Simulation summary

* InScN2 (P4/mmm), on the lattice of YScN2: GGA-PBEsol (remark: doubtful) density of states within about 0.2 eV of the Fermi level 0.011 states/eV per atom
* GeSi5N8 (No. 82), (001)-plane biaxial strain: +0.8%: GFN1-xTB (tight binding) volume 10.7 Å³/atom
* SrCaSn2O6 (No. 123): GGA-PBE density 5.600 g/cm³, mean distance to the nearest neighbour 2.212 Å, lattice constant a 5.783 Å, lattice constant c 4.088 Å, mean distance from the Sn site to its 6 nearest neighbours 2.045 Å
* Fe2Co3Ni3 (P4mm): PET-OMat-S (machine-learned potential) shear modulus (Hill average) 86.15 GPa, Young's modulus (Hill average) 221.6 GPa, elastic constant C11 231.7 GPa, elastic constant C12 147.2 GPa, elastic constant C13 139.5 GPa, elastic constant C33 237.3 GPa
* CdCl2 (No. 166), (0001)-plane biaxial strain: +1%: DFT-LDA calculated smallest direct gap 3.174 eV; vs experimental value: unstrained CdCl2 (R-3m): band gap = 6.4 eV (single crystal, near-normal-incidence reflectance)
* Pd4Ni3 (No. 166), (0001)-plane biaxial strain: +2%: GGA-PBEsol net moment 0.51 μB/atom
* Mn2Fe4CdSn (No. 166): GGA-PBEsol (remark: doubtful: it includes the strain energy of another functional's geometry) energy of formation 0.34 eV/atom
* Ga2NAs (No. 115): GGA-PBEsol volume 16.4 Å³/atom
* HfNbC2 (P4/mmm): GGA-PBEsol volume 11.6 Å³/atom
* ZnO (No. 216), -3% strain applied along the [111] axis: PET-OMat-S (machine-learned potential) lowest optical phonon at the zone centre (negative if imaginary) 369.3 cm⁻¹
* Li2CdZnF6 (R3), +2.4% uniaxial strain along [11-20], other dimensions held: WC energy relative to the unstrained cell 2.055 meV/atom, uniaxial stress, positive in tension 2.437 GPa
* Ta2SiS2 (No. 166), (0001)-plane biaxial strain: -1.5%: PBE+D3(BJ) calculated band gap 0.00 eV
* CuScO2 (No. 123): LAK calculated band gap 0.00 eV; vs experimental value: CuScO2 (phase not stated): optical gap = 3.3 eV
* Ge2SiC (No. 25), under an applied pressure of 3 GPa: GGA-PBEsol volume 16.2 Å³/atom
* TaRuN2 (No. 174), under an applied pressure of 6 GPa: GGA-PBE change in volume -1.953 %
* GaAl2As3 (No. 119), +2% strain applied along the [001] axis: GGA-PBEsol hole mass (harmonic mean over directions) 0.173 m_e, energy relative to the unstrained cell 2.098 meV/atom, uniaxial stress, positive in tension 1.534 GPa
* Ta2VC3 (No. 139), (001)-plane biaxial strain: +1.5%: r²SCAN density of states within about 0.2 eV of the Fermi level 0.416 states/eV per atom, energy relative to the unstrained cell 11.47 meV/atom, mean in-plane stress, positive in tension 11.07 GPa
* CuAl7 (C2/m), -2.4% biaxial strain in the (001) plane: PET-OMat-S (machine-learned potential) energy relative to the unstrained cell 6.750 meV/atom, mean in-plane stress, positive in tension -3.152 GPa
* NaMg4LaSb4 (P2/m), on the lattice of NaMg4LaBi4: GGA-PBEsol calculated smallest direct gap 0.521 eV
* wurtzite InN, (0001)-plane biaxial strain: +2%: PET-OMat-S+D3(BJ) (machine-learned potential) energy relative to the unstrained cell 9.068 meV/atom, mean in-plane stress, positive in tension 4.503 GPa
* WMoS3Se (No. 156): PBE+D3(BJ) (remark: doubtful) static permittivity 12.9
* wurtzite AlSb (No. 186): r²SCAN volume 29.6 Å³/atom; vs experimental value: AlSb (F-43m): volume = 28.86 Å³/atom (diffraction)
* HfGeSi2O8 (No. 119): MS2 hole mass (harmonic mean over directions) 1.968 m_e
* Ge3Si5 (No. 8), +3% strain applied along the [100] axis: GFN1-xTB (tight binding) volume 23.2 Å³/atom